{"formula": "ZrTiGe2Si2", "sg": "C2", "xc": "DFT-PBE", "DOS within ~0.2 eV of EF [states/eV per atom]": 0.361}
{"formula": "SnCSi", "sg": "P3m1", "case": "neutral Sn-on-Si antisite (3-fold site), 24-atom cell", "xc": "DFT-PBEsol", "average displacement of first-nearest-neighbor atoms away from the defect site [angstrom]": 0.117, "largest atomic shift in the host crystal [angstrom]": 0.180}
{"formula": "Mg2ZnSi3N6", "sg": "P31m", "xc": "HSE06+D3(BJ)", "remark": "doubtful: it includes the strain energy of another functional's geometry", "mixing energy relative to ZnSiN2 and MgSiN2 in the P3m1 structure [meV atom⁻¹]": -7.529}
{"formula": "V2Cl3Br3", "case": "S substituting for Cl in a sheet, 16.7% S", "xc": "SCAN", "remark": "doubtful: the cells may differ in a second way, such as a distortion that only some of them made, so their differences needn't come from the stated change", "calculated largest spacing between adjacent energy levels near the Fermi level [eV]": 0.513, "calculated energy gap between occupied and unoccupied states [eV]": 0.513}
{"formula": "C40 CrSi2 (0001)", "sg": "P6222", "case": "slab thickness = 4.2 Å", "measured": "CrSi2 (C40, P6222): work function = 3.9 eV", "xc": "DFT-PBEsol", "remark": "doubtful", "WF [eV]": 4.3}
{"formula": "TiNbB2 (010)", "sg": "Amm2", "case": "slab thickness = 9.8 Å", "xc": "DFT-r2SCAN", "DOS within ~0.2 eV of EF [states/eV per atom]": 0.585}
{"formula": "ordered BiBr1.5I1.5", "sg": "Cm", "case": "two-dimensional crystal, 2-layer slab", "xc": "PBE0@PBE", "remark": "doubtful", "electron affinity [eV]": 3.5}
{"formula": "famatinite-type Cu3AsSe4", "case": "Sn at the As position, 1 of 4 replaced", "xc": "DFT-r2SCAN", "DOS within ~0.4 eV of EF [states/eV per atom]": 0.358}
{"formula": "ordered In0.8Al0.2P0.6Sb0.4 (11-20)", "sg": "R3m", "case": "slab thickness = 6.4 Å", "xc": "DFT (LDA)", "electron affinity [eV]": 4.8}
{"formula": "FeGeSi", "sg": "Ima2", "xc": "SevenNet-0 (machine-learned potential)", "min. optical phonon freq. at Γ (imag. as negative) [cm⁻¹]": -80.64}
{"formula": "WMoSe4", "sg": "C2/m", "measured": "WMoSe4 (alloy, P63/mmc): smallest direct gap = 1.56 eV (optical absorption at room temperature)", "xc": "DFT-r2SCAN", "calculated Eg^dir [eV]": 1.344}
{"formula": "GeBi2Se4", "sg": "R3m", "xc": "PET-OMAD-S (machine-learned potential)", "remark": "doubtful: it includes the strain energy of another functional's geometry", "E_form [eV/atom]": -0.3}
{"formula": "Sb2Y3Al3N8", "sg": "Pm", "xc": "DFT-PBE", "average volume per atom [Å3/atom]": 15}
{"formula": "Pt3PdSi4", "sg": "Pm", "case": "Co at the Pd position, 1 of 4 replaced", "xc": "DFT-PBE", "substitution energy E_sub [eV]": -0.1}
{"formula": "ScInAl2O6", "sg": "R3", "case": "neutral Sc vacancy, calculated in a cell of 40 atoms", "xc": "DFT-HSE06", "calculated largest spacing between adjacent energy levels near the Fermi level [eV]": 3.200, "calculated energy gap between occupied and unoccupied states [eV]": 0.702, "net spin magnetic moment per cell [Bohr magnetons]": 3, "largest on-site spin moment [Bohr magnetons]": 0.588}
{"formula": "matlockite-type PrOCl (100)", "case": "slab thickness = 4.0 Å", "xc": "DFT-PBE", "magnetic moment per atom [μ_B/atom]": 0.7}
{"formula": "ZrSnGeSiO8", "sg": "Pm", "xc": "SevenNet-0 (machine-learned potential)", "elastic-constant Debye temperature TD [K]": 632.0}
{"formula": "Nb3Se5S", "sg": "Cm", "xc": "PBE+D3(BJ)", "mass per unit volume [g cm⁻³]": 6.330, "average nearest-neighbor distance ⟨dNN⟩ [angstrom]": 2.533, "a-axis lattice constant [angstrom]": 5.891, "lattice parameter b [angstrom]": 10.20, "unit-cell parameter c [angstrom]": 6.459, "conventional-cell β [°]": 107.5}
{"formula": "Cd3Zn3Se2Te4", "sg": "P3m1", "case": "neutral Se vacancy (next to 3 Cd and 1 Zn), 36-atom cell, from the pure elements", "xc": "DFT-r2SCAN", "remark": "doubtful: it includes the strain energy of another functional's geometry", "formation energy [eV]": 3.0}
{"formula": "KMgZn3AsO3", "sg": "Amm2", "xc": "SevenNet-0 (machine-learned potential)", "E_form [eV/atom]": -1.2}
{"formula": "AgCuIn4", "sg": "I422", "xc": "DFT-PBEsol", "min. optical phonon freq. at Γ (imag. as negative) [cm⁻¹]": 62.65}
{"formula": "VTaNbC3 (010)", "sg": "Imm2", "case": "slab thickness = 4.4 Å", "xc": "DFT (LDA)", "remark": "doubtful: it includes the strain energy of another functional's geometry", "surface energy per unit area [J m-2]": 2.0}
{"formula": "BSbO4 (100)", "sg": "I-4", "case": "slab thickness = 4.8 Å", "xc": "HSE06@PBE", "ionization potential (IP) [eV]": 7.5}
{"formula": "ordered SnSe0.5Te0.5", "sg": "C2/m", "case": "two-dimensional crystal, 2-layer slab", "xc": "HSE06@PBE", "ionization potential (IP) [eV]": 4.4}